{"formula": "Au2TlP2", "sg": "Cmcm", "xc": "r2SCAN+rVV10", "G [GPa]": 29, "E-modulus [GPa]": 78}
{"formula": "tetragonal Bi₄Cl₅O₈Y₃", "sg": "#99", "xc": "r2SCAN+rVV10", "formation energy [eV atom⁻¹]": -2.39}
{"formula": "NaCl-type scandium antimonide", "xc": "r2SCAN+rVV10", "formation energy [eV atom⁻¹]": -1.12, "measured": "formation enthalpy = -224 kJ/mol, or -1.161 eV/atom (298 K, direct synthesis calorimetry)"}
{"formula": "monoclinic Ba₃C₆Mg₂O₁₆", "sg": "#5", "xc": "PBE0", "mean atomic volume [Å^3/atom]": 12.8}
{"formula": "tetragonal O₅SiU", "sg": "#85", "xc": "r²SCAN", "formation energy [eV atom⁻¹]": -3.07}
{"formula": "cubic Co₄InO₈", "sg": "#216", "xc": "r2SCAN+U", "calculated minimum direct band gap [eV]": 0.92}
{"formula": "monoclinic BaS₄Sc₂", "sg": "#11", "xc": "r2SCAN+rVV10", "formation energy [eV atom⁻¹]": -2.32}
{"formula": "Lu2AuO2I3", "sg": "P-1", "xc": "HSE06", "calculated electronic band gap [eV]": 3.22}